Computed values

| formula | space group | system | theory | remark | highest zone-center phonon frequency [cm-1] | experiment |
|---|---|---|---|---|---|---|
| SiGe | Pmma | - | PBEsol | without LO-TO splitting | 480 | Si0.5Ge0.5 (diamond-type random alloy, Fd-3m): highest zone-centre phonon = 490 cm⁻¹ (film, 300 K, Raman scattering) |
| w-BN | - | (0001) biaxial strain, ε = -0.75% | PET-OMAD-S (machine-learned potential) | without LO-TO splitting | 1139 | unstrained BN (hexagonal, P63/mmc): highest zone-centre phonon = 1370 cm⁻¹ (Lorentz oscillator parameters from literature infrared data) |
| hexagonal VFeB | P$\bar{6}$2m, no. 189 | - | MACE-MPA-0 (machine-learned potential) | without LO-TO splitting | 476 | - |
| hexagonal InTe | P6$_{3}$/mmc, no. 194 | - | PBE+D3(BJ) | without LO-TO splitting | 204 | - |